DFT results

crystal	space group	case	theory	remark	result	lab value
CdIn2Se4	P-42m	neutral In-on-Cd antisite, 28-atom cell, from the pure elements	r²SCAN	doubtful: it includes the strain energy of another functional's geometry	E_f 1.01 eV	-
Zn4Te3S	#215	-	SevenNet-l3i5 (machine-learned potential)	-	atomic volume 27.1 Å3/atom	-
TaSnS2Se2	#6	-	PBE+D3(BJ)	-	lattice parameter along the a axis 5.809 Å; unit-cell parameter b 3.577 Å; c-axis lattice parameter 6.630 Å	-
In2AlNAs2	Imm2	-	SevenNet-0 (machine-learned potential)	doubtful: it relaxed to a cell whose proportions differ from the given one's by over 8%	atomic volume 21.9 Å3/atom	-
WMoS4	#59	two-dimensional crystal, 2-layer slab	HSE06@PBE	-	calculated E_gap 1.81 eV	WMoS4 (alloy, P63/mmc): band gap 2.2 eV (1 layer, 300 K, scanning tunnelling spectroscopy)
LiMnVO4	#63	N incorporated on the O sublattice (N_{O}) (4-fold site), 4.17% N doping	r²SCAN	not the ground state	calculated largest eigenvalue gap in the neighborhood of the Fermi level 0.732 eV; calculated HOMO-LUMO energy gap ΔE_HL 0.400 eV	-
rhombohedral perovskite BiAlO3	-	-	GGA-PBE	-	ΔE_f -2.08 eV/atom	-
Al8As7Sb	#6	neutral H interstitial (H_{i}), 32 atoms per supercell, pure elements as reference	TPSS	doubtful: it includes the strain energy of another functional's geometry	E_f 1.70 eV	-
CuPt-ordered Ga2AsSb	R3m	(11-20) surface, 4.2 Å film	GGA-PBEsol	-	E_surf 0.47 J m⁻²	-
xenotime-type LuPO4	-	-	r²SCAN	-	lattice parameter along the a axis 6.798 Å; c-axis lattice parameter 5.965 Å; ρ 6.506 g/cc; mean nearest-neighbour distance 1.658 Å; shortest interatomic distance 1.538 Å	a = 6.79, c = 5.956 Å (298 K, diffraction), density 6.53 g/cm³
Cd2SSe	#186	(10-10)-oriented surface, d_slab = 7.3 Å	r²SCAN	-	ionization energy 5.92 eV	-
BN	-	C incorporated on the N sublattice (C_{N}) in a sheet, 11.1% C doping	GGA-PBE	-	thickness excluding van der Waals radii 0.000 Å; mean dopant-site bond length (CN = 3) 1.515 Å; ΔA_atom/A_atom 1.758 %	-
ZrHf2TaNbN5	Imm2	-	r²SCAN	-	DOS within ~0.4 eV of E_F 0.370 states/eV per atom	-
Be3Cu	#12	-	PET-OMAD-S (machine-learned potential)	-	lowest zone-center optical phonon frequency (negative if imaginary) 134.5 cm^-1	-
GaAlNP	#160	(11-20)-oriented surface, d_slab = 5.3 Å	GGA-PBE	-	electron affinity χ 4.61 eV	-
In3GaAs2Sb2	#156	-	GGA-PBE	-	DOS within ~0.4 eV of E_F 0.052 states/eV per atom	-
CaGa2Si2	#139	-	GGA-PBE	doubtful: the cell and its end members may not have kept one structure	mixing energy relative to CaGa4 and CaSi4 in the C2/m structure 64.19 meV atom⁻¹	-
Hf3GeO8	#215	Y incorporated on the Hf sublattice (Y_{Hf}), on 1 of 6 sublattice sites	revPBE	-	largest atomic spin magnetic moment 0.063 Bohr magnetons	-
TiTaO4	#109	(110)-oriented surface, d_slab = 4.8 Å	GGA-PBE	-	net spin moment 0.17 Bohr magnetons per atom	-
WC-type MoN	#187	(11-20)-oriented surface, d_slab = 7.1 Å	r²SCAN	-	DOS within ~0.2 eV of E_F 0.581 states/eV per atom	-
GaBAs2	#160	neutral As on the B site (As_{B}), 28-atom supercell	HSE06@PBE	-	calculated largest eigenvalue gap in the neighborhood of the Fermi level 1.053 eV; calculated HOMO-LUMO energy gap ΔE_HL 1.053 eV	-
ScZrCu2Si4	#99	-	GGA-PBEsol	-	atomic volume 15.2 Å3/atom	-
TaNbAsP	#44	(010)-oriented surface, d_slab = 6.8 Å	GGA-PBE	-	DOS within ~0.2 eV of E_F 0.506 states/eV per atom	-
TiO2	-	(001) film, about 9 Å thick, with Se for the outermost O	GGA-PBE	-	DOS within ~0.2 eV of E_F 0.429 states/eV per atom; near-E_F spin polarization 59.14 %; largest atomic spin magnetic moment 0.340 Bohr magnetons	-
monoclinic Ag2Te	-	(010)-oriented surface, d_slab = 8.8 Å	r²SCAN	-	ionization energy 4.88 eV	-
Ba3SrBi2	#71	-	vdW-DF-cx	doubtful: it includes the strain energy of another functional's geometry	ΔE_f -0.82 eV/atom	-
MgZnO2	#141	(001)-oriented surface, d_slab = 4.3 Å	PBE0@PBE	-	electron affinity χ 2.62 eV	-
Sb4SeTe5	#12	two-dimensional crystal, 2-layer slab	rev-vdW-DF2	-	calculated E_gap 0.32 eV	-
SnGeSe4	#10	-	PBE+D3(BJ)	doubtful	DOS within ~0.2 eV of E_F 0.137 states/eV per atom	-
Li2AgP	#194	Zn incorporated on the Ag sublattice (Zn_{Ag}), on 1 of 6 sublattice sites	GGA-PBE	-	DOS within ~0.4 eV of E_F 0.102 states/eV per atom	-
TiNbRu4Al2	#166	neutral Ru on the Al site (Ru_{Al}), 32-atom supercell	r2SCAN+SOC	-	DOS within ~0.4 eV of E_F 0.380 states/eV per atom	-
InGaO3	R3c	Sn substituting for In, 1 in 8	GGA-PBEsol	-	lattice parameter along the a axis 5.283 Å; c-axis lattice parameter 13.88 Å; mean dopant-site bond length (CN = 6) 2.119 Å; relative change in volume per atom 1.078 %	-